Relaxed structures from a DFT study of interstitial Pt in Nb2O5 (C2/c)

They can include metastable forms and reference structures, such as a clean host or a free molecule. Learned potentials proposed many of the starting structures, and made any amorphous part.

A periodic cell (Nb48O120Pt, charge +2), relaxed in r2SCAN:
169
Lattice="-12.7944 0 -0.0595 -3.5454 7.3394 -10.813 -3.5454 -7.3394 -10.813" pbc="T T T"
O -17.457 -0.375 -20.967
O -7.455 0.485 -20.276
O -10.242 -0.368 -19.607
O -12.753 0.307 -19.163
O -15.611 -0.265 -18.78
O -18.122 0.323 -18.287
O -11.75 -2.068 -18.245
Nb -9.937 -1.181 -17.551
Nb -16.324 1.274 -17.584
Nb -12.751 1.29 -17.626
O -14.546 2.003 -17.605
Nb -6.385 -1.225 -17.526
O -8.149 -0.45 -17.55
O -17.374 -2.099 -16.936
O -10.945 0.38 -16.935
O -17.332 2.809 -16.906
O -13.449 -0.25 -16.496
O -7.132 -2.755 -16.417
O -7.097 2.18 -16.336
O -16.345 0.279 -16.066
O -9.939 -2.159 -16.014
O -9.922 2.738 -16.047
O -12.465 -2.797 -15.573
O -12.445 2.095 -15.568
O -6.035 -0.383 -15.511
O -15.215 -1.939 -15.129
Nb -13.462 -1.214 -14.954
O -8.913 -4.457 -14.859
Nb -10.691 -3.698 -14.87
Nb -7.142 -3.727 -14.867
Nb -17.008 -1.284 -14.88
Nb -10.635 1.204 -14.888
O -15.245 2.894 -14.881
Nb -17.026 3.619 -14.868
Nb -13.464 3.631 -14.929
O -8.865 0.451 -14.848
Nb -7.066 1.15 -14.844
O -5.355 -2.806 -14.242
O -11.667 -0.347 -14.223
O -5.278 2.091 -14.173
O -11.679 4.54 -14.231
O -14.212 -4.624 -13.8
O -14.209 0.295 -13.772
O -14.207 5.185 -13.778
O -7.848 -2.161 -13.731
O -7.796 2.724 -13.693
O -17.046 -5.191 -13.36
O -17.043 -0.233 -13.396
O -10.647 2.188 -13.351
O -10.689 -2.728 -13.323
O -17.039 4.623 -13.348
O -13.217 -2.072 -12.905
O -13.168 2.827 -12.87
O -6.765 -4.505 -12.835
O -16.012 -2.717 -12.84
O -6.774 0.358 -12.803
O -6.77 5.276 -12.817
Nb -14.279 -3.561 -12.344
Nb -4.933 -3.545 -12.297
Nb -11.41 -6.044 -12.184
Nb -7.806 -6.046 -12.175
O -9.6 -5.349 -12.168
Nb -11.384 -1.155 -12.203
Nb -7.804 -1.186 -12.194
Nb -14.181 1.297 -12.245
O -15.976 2.007 -12.198
Nb -7.782 3.722 -12.18
Nb -11.351 3.752 -12.213
O -9.577 4.459 -12.18
Nb -14.199 6.149 -12.243
O -9.604 -0.47 -12.143
Nb -4.961 1.288 -12.144
Nb -4.97 6.178 -12.141
O -12.452 -4.502 -11.561
O -5.975 -2.073 -11.559
O -12.409 0.387 -11.559
O -5.994 2.82 -11.495
O -12.395 5.27 -11.545
O -14.971 -5.206 -11.071
O -14.927 -0.269 -11.067
O -14.918 4.619 -11.059
O -8.51 -2.726 -11.024
O -8.522 2.178 -11.015
O -8.492 7.073 -11.016
O -11.408 -7.043 -10.656
O -11.538 -2.153 -10.664
O -11.359 2.755 -10.659
O -4.967 -4.537 -10.6
O -4.946 0.28 -10.613
O -4.972 5.197 -10.603
Pt -16.001 -3.703 -10.236
O -13.894 2.092 -10.17
O -7.472 -5.235 -10.136
O -14.125 -2.853 -10.147
O -7.5 -0.36 -10.131
O -7.486 4.538 -10.12
Nb -5.741 -6.175 -9.451
O -10.318 -4.418 -9.483
Nb -12.093 -3.736 -9.523
Nb -8.513 -3.687 -9.476
Nb -5.773 -1.191 -9.459
O -10.301 0.461 -9.492
Nb -8.526 1.225 -9.47
Nb -12.052 1.256 -9.526
O -3.9 2.919 -9.452
Nb -14.909 3.644 -9.523
O -10.29 5.343 -9.497
Nb -12.062 6.07 -9.486
Nb -8.511 6.078 -9.487
Nb -14.9 -6.275 -9.4
O -3.939 -1.997 -9.427
Nb -14.882 -1.032 -9.43
Nb -5.683 3.645 -9.447
O -13.138 -5.252 -8.85
O -13.119 -0.339 -8.864
O -6.709 -2.792 -8.824
O -6.703 2.086 -8.807
O -13.111 4.541 -8.839
O -9.233 -2.151 -8.347
O -2.933 0.335 -8.288
O -9.229 2.741 -8.331
O -2.834 5.175 -8.276
O -2.81 -4.724 -8.082
O -12.132 -2.717 -8.003
O -12.085 2.167 -7.957
O -5.678 -5.154 -7.943
O -5.676 -0.27 -7.907
O -5.682 4.618 -7.904
O -8.188 -4.503 -7.452
O -14.618 -2.068 -7.453
O -14.601 2.805 -7.455
O -8.199 0.37 -7.434
Nb -6.386 -3.607 -6.764
O -4.598 -2.892 -6.757
Nb -12.799 -1.205 -6.775
Nb -9.228 -1.179 -6.796
O -11.014 -0.467 -6.8
Nb -6.424 1.287 -6.752
Nb -12.802 3.717 -6.783
Nb -9.232 3.736 -6.788
O -11.015 4.434 -6.84
Nb -2.845 1.318 -6.687
O -4.619 2.011 -6.73
Nb -2.809 -3.59 -6.631
O -13.824 0.353 -6.152
O -7.416 -2.075 -6.123
O -7.427 2.823 -6.111
O -9.941 -2.732 -5.655
O -3.545 -0.277 -5.587
O -9.941 2.164 -5.648
O -12.795 2.724 -5.252
O -12.775 -2.173 -5.24
O -6.4 0.294 -5.225
O -8.914 -0.374 -4.757
O -2.502 -2.802 -4.668
O -2.529 2.08 -4.707
O -5.321 -1.982 -4.051
Nb -7.103 -1.246 -4.064
O -11.724 0.44 -4.102
Nb -13.494 1.167 -4.099
Nb -9.93 1.164 -4.124
Nb -3.543 -1.242 -4.036
O -1.732 -0.357 -3.384
O -8.156 2.086 -3.427
O -4.255 0.303 -2.897
O -7.123 -0.261 -2.537
O -9.645 0.371 -2.054
O -12.433 -0.45 -1.4
O -2.436 0.405 -0.687

A periodic cell (Nb48O120Pt, charge +3, atomic moments summing to 0.9 μB), relaxed in r2SCAN:
169
Lattice="-12.7944 0 -0.0595 -3.5454 7.3394 -10.813 -3.5454 -7.3394 -10.813" pbc="T T T"
O -17.434 -0.36 -20.999
O -7.457 0.457 -20.294
O -10.261 -0.361 -19.637
O -12.79 0.292 -19.14
O -15.624 -0.27 -18.783
O -11.741 -2.086 -18.268
O -18.153 0.358 -18.297
Nb -9.964 -1.154 -17.573
Nb -6.383 -1.176 -17.586
O -8.168 -0.458 -17.587
Nb -16.36 1.262 -17.613
Nb -12.794 1.275 -17.591
O -14.572 1.995 -17.61
O -17.37 -2.086 -16.971
O -17.379 2.808 -16.972
O -10.98 0.37 -16.929
O -7.095 -2.736 -16.426
O -13.498 -0.281 -16.445
O -7.109 2.155 -16.438
O -9.947 -2.159 -16.052
O -16.351 0.279 -16.078
O -9.937 2.714 -16.01
O -12.463 -2.814 -15.57
O -12.472 2.075 -15.552
O -6.076 -0.369 -15.539
O -8.873 -4.441 -14.933
Nb -10.655 -3.682 -14.875
Nb -7.103 -3.686 -14.875
O -15.282 -1.998 -14.919
Nb -17.06 -1.267 -14.926
Nb -13.493 -1.275 -14.917
O -8.896 0.429 -14.891
Nb -10.682 1.165 -14.862
Nb -7.126 1.162 -14.912
O -15.291 2.89 -14.919
Nb -13.51 3.601 -14.892
Nb -17.065 3.653 -14.947
O -5.285 -2.814 -14.216
O -11.7 -0.378 -14.231
O -5.297 2.082 -14.225
O -11.694 4.503 -14.232
O -14.208 -4.618 -13.785
O -7.821 2.723 -13.758
O -14.2 5.176 -13.769
O -7.826 -2.17 -13.724
O -14.213 0.27 -13.745
O -17.021 -5.194 -13.37
O -17.068 -0.29 -13.373
O -17.06 4.62 -13.404
O -10.64 -2.724 -13.333
O -10.672 2.149 -13.33
O -13.177 -2.097 -12.865
O -13.193 2.804 -12.863
O -6.782 5.259 -12.854
O -6.771 -4.526 -12.847
O -6.793 0.356 -12.845
Nb -4.988 1.326 -12.293
Nb -11.355 -6.064 -12.219
Nb -7.798 -6.07 -12.209
O -9.579 -5.329 -12.213
Nb -14.199 -3.653 -12.243
Nb -4.949 -3.669 -12.203
O -15.983 -2.905 -12.226
Nb -11.402 -1.189 -12.179
Nb -7.844 -1.163 -12.197
O -9.61 -0.445 -12.187
Nb -14.202 1.251 -12.215
O -16.005 1.992 -12.243
Nb -11.383 3.704 -12.18
Nb -7.821 3.719 -12.236
O -9.603 4.44 -12.209
Nb -14.18 6.184 -12.249
Nb -4.968 6.201 -12.217
O -12.396 -4.536 -11.561
O -6.007 2.816 -11.556
O -12.402 5.259 -11.555
O -5.974 -2.058 -11.527
O -12.413 0.362 -11.534
O -14.92 -5.182 -11.074
O -8.54 2.17 -11.06
O -14.911 4.633 -11.091
O -8.492 -2.719 -11.007
O -14.926 -0.277 -11.037
O -8.531 7.079 -11.036
O -11.356 -7.046 -10.672
O -11.373 -2.179 -10.651
O -4.981 -4.591 -10.632
O -4.92 0.351 -10.611
O -11.38 2.727 -10.64
O -4.944 5.226 -10.647
O -13.885 -2.837 -10.186
O -7.47 -0.353 -10.155
O -13.907 2.091 -10.161
O -7.506 4.558 -10.171
O -7.493 -5.257 -10.145
Nb -5.738 -1.448 -9.602
O -3.873 2.962 -9.589
Nb -14.921 -6.16 -9.535
Nb -5.692 -6.158 -9.47
O -10.315 -4.488 -9.523
Nb -8.555 -3.756 -9.501
Nb -12.094 -3.744 -9.516
O -3.912 -1.972 -9.473
Nb -14.873 -1.309 -9.534
O -10.315 0.452 -9.494
Nb -12.096 1.187 -9.491
Nb -8.539 1.187 -9.536
Nb -14.811 3.713 -9.541
Nb -5.757 3.794 -9.538
O -10.302 5.35 -9.501
Nb -12.071 6.123 -9.522
Nb -8.546 6.129 -9.486
O -13.118 -5.263 -8.858
O -13.096 -0.387 -8.858
O -13.089 4.54 -8.853
O -6.704 -2.845 -8.807
Pt -4.636 1.266 -8.849
O -6.774 2.14 -8.844
O -2.842 -4.611 -8.319
O -9.224 -2.194 -8.335
O -2.738 0.261 -8.269
O -9.223 2.711 -8.329
O -2.847 5.174 -8.312
O -12.067 -2.755 -7.97
O -5.632 -0.267 -8.023
O -12.105 2.169 -7.951
O -5.689 -5.186 -7.927
O -5.674 4.62 -7.94
O -14.596 -2.094 -7.484
O -14.618 2.821 -7.457
O -8.212 -4.533 -7.444
O -8.189 0.334 -7.438
O -4.634 1.938 -6.913
Nb -2.843 -3.637 -6.778
O -4.628 -2.911 -6.775
Nb -9.241 -1.253 -6.777
Nb -12.771 -1.227 -6.841
O -11.002 -0.47 -6.809
Nb -12.791 3.721 -6.788
Nb -9.244 3.733 -6.811
O -11.015 4.46 -6.802
Nb -6.399 -3.67 -6.735
Nb -6.567 1.225 -6.698
Nb -2.713 1.277 -6.65
O -13.798 0.355 -6.151
O -7.411 -2.095 -6.121
O -7.428 2.815 -6.106
O -9.932 2.166 -5.658
O -9.947 -2.751 -5.633
O -3.577 -0.271 -5.613
O -12.777 -2.169 -5.28
O -12.791 2.723 -5.258
O -6.381 0.282 -5.188
O -8.897 -0.371 -4.759
O -2.524 -2.802 -4.735
O -2.52 2.075 -4.726
O -5.335 -2.007 -4.078
Nb -3.563 -1.272 -4.083
O -11.701 0.438 -4.109
Nb -13.461 1.167 -4.103
Nb -9.912 1.186 -4.123
Nb -7.134 -1.312 -4.05
O -1.734 -0.356 -3.42
O -8.128 2.089 -3.44
O -4.258 0.281 -2.924
O -7.11 -0.294 -2.539
O -9.617 0.375 -2.074
O -12.436 -0.441 -1.44
O -2.451 0.375 -0.721

A periodic cell (Nb48O120Pt, charge +5, atomic moments summing to 0.9 μB), relaxed in r2SCAN:
169
Lattice="-12.7944 0 -0.0595 -3.5454 7.3394 -10.813 -3.5454 -7.3394 -10.813" pbc="T T T"
O -17.45 -0.405 -21.01
O -7.441 0.496 -20.332
Nb -18.416 0.937 -20.14
O -10.246 -0.383 -19.609
O -12.757 0.288 -19.17
O -15.665 -0.253 -18.81
O -11.753 -2.083 -18.253
O -18.186 0.394 -18.261
Nb -16.269 1.348 -17.652
Nb -9.939 -1.216 -17.552
O -8.164 -0.452 -17.584
Nb -12.716 1.26 -17.633
O -14.517 2.034 -17.629
Nb -6.417 -1.251 -17.526
O -17.374 -2.07 -16.965
O -17.346 2.825 -16.987
O -10.969 0.349 -16.94
O -13.516 -0.268 -16.499
O -7.072 2.168 -16.45
O -7.157 -2.763 -16.449
O -16.292 0.33 -16.097
O -9.926 2.72 -16.062
O -9.931 -2.168 -16.003
O -12.479 -2.793 -15.564
O -12.44 2.073 -15.576
O -6.07 -0.366 -15.539
Nb -16.996 -1.132 -14.998
Nb -13.467 3.616 -14.956
O -8.951 -4.482 -14.898
Nb -10.746 -3.684 -14.87
Nb -7.234 -3.74 -14.899
O -15.272 -1.985 -14.889
Nb -13.5 -1.206 -14.948
O -8.861 0.456 -14.882
Nb -10.647 1.184 -14.887
Nb -7.086 1.2 -14.901
O -15.252 2.885 -14.923
Nb -17.023 3.618 -14.892
O -5.247 -2.8 -14.252
O -11.667 4.527 -14.257
O -11.685 -0.371 -14.226
O -5.277 2.079 -14.214
O -14.259 -4.597 -13.856
O -14.198 0.316 -13.782
O -14.203 5.172 -13.816
O -7.779 -2.189 -13.724
O -7.788 2.735 -13.735
O -17.051 -0.284 -13.391
O -10.644 2.168 -13.355
O -17.044 4.611 -13.369
O -17.034 -5.205 -13.32
O -10.696 -2.736 -13.317
O -13.21 -2.065 -12.908
O -13.163 2.837 -12.883
O -6.803 -4.531 -12.838
O -6.777 0.353 -12.831
O -6.767 5.269 -12.827
Nb -5.153 -3.551 -12.494
Nb -14.045 -3.668 -12.353
Nb -14.185 1.319 -12.254
Nb -14.203 6.118 -12.272
Nb -11.369 -6.152 -12.23
O -9.605 -5.356 -12.17
Nb -7.812 -1.155 -12.194
Nb -11.388 -1.137 -12.2
O -9.598 -0.46 -12.174
Nb -4.965 1.275 -12.165
O -15.985 2.003 -12.235
Nb -7.777 3.71 -12.196
Nb -11.343 3.753 -12.241
O -9.567 4.455 -12.2
Nb -4.963 6.164 -12.152
Nb -7.855 -6.156 -12.127
O -15.998 -3.019 -12.074
O -12.462 -4.543 -11.556
O -12.394 0.395 -11.562
O -12.381 5.27 -11.556
O -5.969 -2.102 -11.524
O -5.989 2.807 -11.509
O -14.909 -0.245 -11.079
O -14.907 4.6 -11.085
O -14.967 -5.17 -10.962
O -8.509 -2.721 -11.043
O -8.513 2.167 -11.032
O -8.51 7.037 -11.003
O -11.39 -7.07 -10.662
O -11.567 -2.17 -10.673
O -11.343 2.773 -10.665
O -4.878 -4.484 -10.551
O -4.93 0.266 -10.632
O -4.975 5.191 -10.612
O -7.429 -5.225 -10.153
Pt -15.967 -3.7 -10.189
O -7.48 -0.371 -10.153
O -13.885 2.093 -10.17
O -14.146 -2.834 -10.089
O -7.487 4.523 -10.131
Nb -5.754 -6.204 -9.45
O -10.31 -4.411 -9.489
Nb -12.072 -3.711 -9.485
Nb -8.502 -3.675 -9.496
Nb -5.74 -1.191 -9.464
O -10.288 0.454 -9.502
Nb -8.509 1.221 -9.482
Nb -12.013 1.294 -9.536
O -3.89 2.915 -9.452
Nb -14.901 3.64 -9.536
Nb -5.669 3.631 -9.459
O -10.286 5.304 -9.469
Nb -12.052 6.036 -9.494
O -3.869 -2.001 -9.388
Nb -14.835 -0.936 -9.416
Nb -8.512 6.016 -9.448
O -13.077 -0.326 -8.851
O -13.141 -5.256 -8.844
O -6.685 -2.796 -8.84
O -6.706 2.084 -8.815
O -13.106 4.535 -8.849
O -9.217 -2.154 -8.371
O -2.902 -4.551 -8.344
O -2.94 0.374 -8.286
O -9.248 2.736 -8.342
O -2.818 5.215 -8.312
O -5.665 -5.166 -7.954
O -12.114 -2.712 -7.969
O -5.673 -0.261 -7.921
O -12.076 2.181 -7.95
O -5.684 4.604 -7.912
O -8.176 -4.522 -7.468
O -14.61 2.827 -7.453
O -14.613 -2.036 -7.429
O -8.191 0.364 -7.446
Nb -6.394 -3.636 -6.779
O -4.592 -2.887 -6.767
Nb -9.22 -1.187 -6.814
O -10.994 -0.456 -6.788
Nb -6.434 1.29 -6.754
Nb -12.804 3.711 -6.776
Nb -9.254 3.706 -6.791
O -11.026 4.451 -6.786
Nb -2.817 -3.535 -6.657
Nb -12.785 -1.167 -6.75
Nb -2.854 1.351 -6.67
O -4.625 2.023 -6.726
O -7.404 -2.085 -6.13
O -13.825 0.376 -6.136
O -7.447 2.821 -6.117
O -9.923 -2.747 -5.68
O -9.948 2.147 -5.657
O -3.544 -0.265 -5.588
O -12.777 -2.164 -5.236
O -6.404 0.285 -5.233
O -12.821 2.735 -5.235
O -8.909 -0.39 -4.774
O -2.512 -2.809 -4.725
O -2.55 2.103 -4.684
O -5.307 -1.997 -4.07
Nb -7.079 -1.287 -4.112
O -11.731 0.433 -4.105
Nb -9.925 1.123 -4.147
Nb -13.487 1.176 -4.084
Nb -3.529 -1.234 -4.047
O -1.741 -0.351 -3.389
O -8.189 2.086 -3.421
O -4.278 0.289 -2.899
O -7.114 -0.291 -2.552
O -9.657 0.367 -2.069
O -12.429 -0.464 -1.417
O -2.424 0.414 -0.688

A periodic cell (Nb48O120Pt, charge +6, atomic moments summing to 1.8 μB), relaxed in r2SCAN:
169
Lattice="-12.7944 0 -0.0595 -3.5454 7.3394 -10.813 -3.5454 -7.3394 -10.813" pbc="T T T"
O -7.443 0.497 -20.348
Nb -18.41 0.889 -20.155
O -10.245 -0.389 -19.607
O -12.76 0.277 -19.177
O -15.685 -0.227 -18.846
O -11.753 -2.087 -18.262
O -18.2 0.394 -18.271
Nb -16.282 1.353 -17.661
Nb -9.938 -1.226 -17.55
O -8.167 -0.46 -17.59
Nb -12.727 1.242 -17.638
O -14.526 2.03 -17.645
Nb -6.423 -1.266 -17.53
O -17.373 -2.069 -16.975
O -17.36 2.829 -16.986
O -10.974 0.339 -16.945
O -7.162 -2.774 -16.459
O -13.525 -0.273 -16.508
O -7.079 2.164 -16.474
O -16.289 0.338 -16.108
O -9.922 2.711 -16.071
O -9.929 -2.174 -15.999
O -12.483 -2.794 -15.571
O -6.071 -0.364 -15.551
O -12.433 2.061 -15.586
Nb -13.508 -1.211 -14.953
Nb -16.996 -1.124 -15.011
Nb -13.447 3.61 -14.968
O -8.96 -4.491 -14.901
Nb -10.755 -3.685 -14.873
Nb -7.251 -3.743 -14.902
O -15.278 -1.989 -14.897
O -8.856 0.451 -14.89
Nb -10.643 1.172 -14.895
Nb -7.085 1.202 -14.915
O -15.234 2.866 -14.92
Nb -16.988 3.608 -14.883
O -5.244 -2.797 -14.264
O -11.66 4.521 -14.267
O -11.687 -0.381 -14.227
O -5.274 2.084 -14.227
O -14.268 -4.608 -13.87
O -14.197 0.312 -13.787
O -7.783 2.738 -13.751
O -14.203 5.164 -13.841
O -7.78 -2.19 -13.732
O -17.054 -0.281 -13.402
O -10.641 2.159 -13.365
O -17.034 4.611 -13.368
O -17.028 -5.198 -13.32
O -10.703 -2.745 -13.317
O -13.219 -2.075 -12.914
O -13.158 2.834 -12.89
O -6.803 -4.528 -12.836
O -6.78 0.357 -12.845
O -6.767 5.279 -12.825
Nb -5.156 -3.544 -12.517
Nb -14.053 -3.68 -12.367
Nb -14.186 1.319 -12.262
Nb -14.203 6.101 -12.294
Nb -11.378 -6.162 -12.243
O -9.613 -5.351 -12.166
Nb -11.393 -1.135 -12.213
Nb -7.811 -1.15 -12.205
O -9.604 -0.465 -12.18
Nb -4.966 1.276 -12.173
O -15.987 2.005 -12.247
Nb -11.337 3.744 -12.248
Nb -7.774 3.707 -12.209
O -9.563 4.451 -12.208
Nb -4.958 6.163 -12.153
Nb -7.87 -6.14 -12.105
O -15.999 -3.024 -12.039
O -12.475 -4.549 -11.558
O -12.396 0.391 -11.569
O -12.376 5.264 -11.566
O -5.97 -2.1 -11.535
O -5.989 2.807 -11.518
O -8.513 -2.722 -11.053
O -14.918 -0.24 -11.086
O -14.906 4.587 -11.102
O -8.513 2.166 -11.046
O -8.504 7.041 -11.002
O -14.973 -5.174 -10.948
O -11.394 -7.075 -10.674
O -11.581 -2.176 -10.678
O -11.341 2.769 -10.669
O -4.93 0.267 -10.638
O -4.974 5.192 -10.613
O -4.864 -4.447 -10.535
O -7.423 -5.224 -10.155
Pt -15.961 -3.705 -10.161
O -7.484 -0.372 -10.165
O -13.886 2.09 -10.176
O -13.903 6.908 -10.224
O -14.186 -2.828 -10.095
O -7.486 4.52 -10.138
Nb -5.766 -6.224 -9.462
O -10.31 -4.427 -9.487
Nb -12.052 -3.704 -9.502
Nb -8.499 -3.662 -9.501
Nb -5.747 -1.185 -9.474
O -10.29 0.451 -9.507
Nb -8.514 1.225 -9.492
Nb -12.014 1.293 -9.541
O -3.89 2.912 -9.459
Nb -14.903 3.638 -9.547
Nb -5.669 3.626 -9.463
O -10.285 5.291 -9.476
Nb -12.047 6.025 -9.511
Nb -8.514 6.001 -9.451
O -3.876 -2.001 -9.386
Nb -14.856 -0.905 -9.413
O -6.69 -2.799 -8.854
O -13.104 4.533 -8.857
O -13.21 -5.218 -8.847
O -13.086 -0.326 -8.85
O -6.709 2.08 -8.823
O -2.908 -4.531 -8.38
O -9.222 -2.16 -8.377
O -9.251 2.737 -8.353
O -2.958 0.39 -8.286
O -2.817 5.221 -8.329
O -5.631 -5.164 -7.977
O -12.112 -2.706 -7.986
O -12.077 2.18 -7.955
O -5.676 -0.265 -7.925
O -5.687 4.596 -7.915
O -8.163 -4.539 -7.476
O -14.616 -2.05 -7.454
O -8.193 0.36 -7.454
O -14.613 2.831 -7.459
Nb -6.411 -3.658 -6.792
O -4.584 -2.904 -6.803
Nb -12.776 -1.163 -6.761
Nb -9.215 -1.189 -6.819
O -10.991 -0.458 -6.785
Nb -6.436 1.288 -6.761
Nb -12.801 3.712 -6.784
Nb -9.255 3.701 -6.798
O -11.026 4.455 -6.795
Nb -2.855 1.366 -6.662
O -4.628 2.024 -6.723
Nb -2.819 -3.462 -6.531
O -7.395 -2.095 -6.142
O -13.828 0.367 -6.141
O -7.451 2.818 -6.124
O -9.914 -2.758 -5.694
O -9.951 2.142 -5.667
O -3.546 -0.266 -5.588
O -12.788 -2.179 -5.253
O -6.406 0.28 -5.241
O -12.825 2.732 -5.244
O -8.906 -0.401 -4.783
O -2.522 -2.792 -4.698
O -2.554 2.103 -4.683
Nb -9.923 1.115 -4.16
O -5.301 -2 -4.077
Nb -7.074 -1.291 -4.121
O -11.732 0.427 -4.113
Nb -13.479 1.182 -4.087
Nb -3.553 -1.172 -4.01
O -1.74 -0.342 -3.386
O -8.197 2.079 -3.428
O -4.297 0.32 -2.9
O -7.108 -0.295 -2.56
O -9.658 0.357 -2.082
O -12.422 -0.469 -1.425
O -2.419 0.423 -0.691

A periodic cell (Nb48O120Pt, charge +2), relaxed in r2SCAN:
169
Lattice="-12.7944 0 -0.0595 -3.5454 7.3394 -10.813 -3.5454 -7.3394 -10.813" pbc="T T T"
O -17.452 -0.356 -21.031
O -7.439 0.449 -20.29
O -10.213 -0.353 -19.631
O -12.766 0.282 -19.151
O -15.61 -0.312 -18.788
O -18.137 0.333 -18.316
O -11.759 -2.086 -18.246
Nb -9.942 -1.196 -17.56
Nb -6.423 -1.18 -17.608
O -8.183 -0.421 -17.553
Nb -16.357 1.258 -17.622
Nb -12.773 1.26 -17.611
O -14.564 1.968 -17.623
O -17.394 -2.08 -16.951
O -17.362 2.795 -16.967
O -10.974 0.347 -16.93
O -7.091 -2.729 -16.423
O -13.486 -0.294 -16.447
O -7.09 2.16 -16.415
O -16.339 0.27 -16.09
O -9.932 -2.177 -16.021
O -9.936 2.709 -16.047
O -12.45 -2.828 -15.564
O -12.462 2.074 -15.564
O -6.065 -0.368 -15.524
O -15.266 -2.001 -14.965
O -8.844 -4.464 -14.869
Nb -10.613 -3.741 -14.873
Nb -7.058 -3.719 -14.898
Nb -13.489 -1.263 -14.908
Nb -17.053 -1.248 -14.913
O -8.878 0.443 -14.872
Nb -10.656 1.166 -14.895
Nb -7.087 1.165 -14.886
O -15.28 2.866 -14.919
Nb -17.067 3.602 -14.901
Nb -13.511 3.602 -14.934
O -11.682 4.524 -14.258
O -5.27 -2.813 -14.222
O -11.672 -0.377 -14.24
O -5.292 2.065 -14.202
O -14.192 -4.618 -13.761
O -14.208 5.167 -13.794
O -7.801 -2.179 -13.744
O -14.205 0.264 -13.745
O -7.805 2.711 -13.709
O -17.033 -5.176 -13.403
O -17.033 -0.286 -13.371
O -17.058 4.593 -13.375
O -10.623 -2.749 -13.33
O -10.664 2.149 -13.342
O -6.751 -4.523 -12.853
O -13.16 -2.084 -12.869
O -13.177 2.8 -12.879
O -6.772 0.346 -12.83
O -6.782 5.245 -12.839
Nb -11.365 3.766 -12.324
Nb -14.218 6.158 -12.263
Nb -11.365 -6.071 -12.209
Nb -7.778 -6.052 -12.222
O -9.577 -5.356 -12.207
Nb -14.181 -3.635 -12.231
Nb -4.942 -3.62 -12.191
O -15.961 -2.885 -12.242
Nb -11.337 -1.223 -12.225
Nb -7.787 -1.213 -12.204
O -9.573 -0.466 -12.184
Nb -14.228 1.281 -12.227
O -15.997 1.992 -12.223
Nb -7.792 3.693 -12.18
O -9.59 4.443 -12.229
Nb -4.979 6.146 -12.156
Nb -4.993 1.248 -12.149
O -12.384 -4.526 -11.554
O -12.35 0.402 -11.553
O -12.415 5.239 -11.583
O -5.984 -2.1 -11.531
O -6.003 2.8 -11.506
O -14.919 -5.16 -11.064
O -14.973 4.609 -11.117
O -8.48 7.078 -11.063
O -8.511 -2.747 -11.041
O -14.869 -0.278 -11.037
O -8.513 2.167 -10.995
O -11.379 -7.044 -10.668
O -11.368 -2.153 -10.659
O -4.939 -4.607 -10.647
O -4.959 0.253 -10.625
O -11.275 2.833 -10.633
O -4.983 5.165 -10.62
O -7.474 -5.258 -10.157
O -13.875 -2.816 -10.169
O -13.859 2.11 -10.2
O -7.468 -0.41 -10.148
O -7.506 4.526 -10.133
O -10.239 5.467 -9.656
Nb -12.128 1.033 -9.628
Nb -14.939 3.658 -9.57
Nb -14.917 -6.137 -9.527
Nb -5.655 -6.116 -9.494
O -10.297 -4.449 -9.511
Nb -12.078 -3.725 -9.502
Nb -8.51 -3.726 -9.502
O -3.897 -2.049 -9.502
Nb -14.937 -1.311 -9.528
Nb -5.681 -1.301 -9.472
O -10.303 0.477 -9.509
Nb -8.467 1.123 -9.497
Nb -5.684 3.613 -9.455
Nb -12.166 6.125 -9.538
Nb -8.379 6.158 -9.511
O -3.927 2.876 -9.447
O -13.099 -5.271 -8.859
Pt -10.966 3.799 -8.898
O -6.708 -2.826 -8.823
O -13.084 -0.376 -8.834
O -6.649 2.021 -8.837
O -13.42 4.675 -8.808
O -2.828 -4.618 -8.301
O -9.235 -2.183 -8.348
O -2.819 0.243 -8.312
O -3.018 5.147 -8.287
O -9.025 2.567 -8.199
O -11.997 2.256 -8.099
O -12.074 -2.743 -7.963
O -5.665 -5.169 -7.943
O -5.631 -0.324 -7.93
O -5.727 4.598 -7.91
O -14.591 -2.094 -7.481
O -14.588 2.764 -7.469
O -8.197 -4.544 -7.449
O -8.148 0.286 -7.446
O -11.002 4.425 -6.949
Nb -6.401 -3.644 -6.767
Nb -2.83 -3.634 -6.758
O -4.612 -2.912 -6.772
Nb -12.779 -1.225 -6.772
Nb -9.226 -1.214 -6.804
O -11.007 -0.467 -6.807
Nb -6.367 1.221 -6.802
Nb -2.831 1.197 -6.758
O -4.595 1.966 -6.764
Nb -12.946 3.707 -6.789
Nb -9.114 3.692 -6.712
O -13.799 0.34 -6.157
O -7.423 -2.108 -6.119
O -7.371 2.789 -6.087
O -9.951 -2.754 -5.656
O -3.534 -0.313 -5.608
O -9.973 2.183 -5.625
O -12.787 2.725 -5.287
O -12.771 -2.189 -5.238
O -6.361 0.264 -5.246
O -8.907 -0.365 -4.765
O -2.512 -2.823 -4.718
O -2.497 2.068 -4.733
O -5.328 -2.007 -4.08
Nb -3.546 -1.292 -4.056
Nb -7.103 -1.247 -4.102
O -11.721 0.443 -4.117
Nb -13.516 1.148 -4.103
Nb -9.942 1.167 -4.106
O -1.734 -0.381 -3.4
O -8.125 2.078 -3.438
O -4.245 0.28 -2.931
O -7.108 -0.288 -2.554
O -9.628 0.357 -2.072
O -12.449 -0.45 -1.437
O -2.442 0.364 -0.717
